Benchmark for C12H14CuN4O5 (C2)

### Volume
| source | value | notes |
|---|---|---|
| r2SCAN+rVV10 | 9.12 Å³/atom | calculated |
| measured | 9.43 Å³/atom | 293 K, diffraction |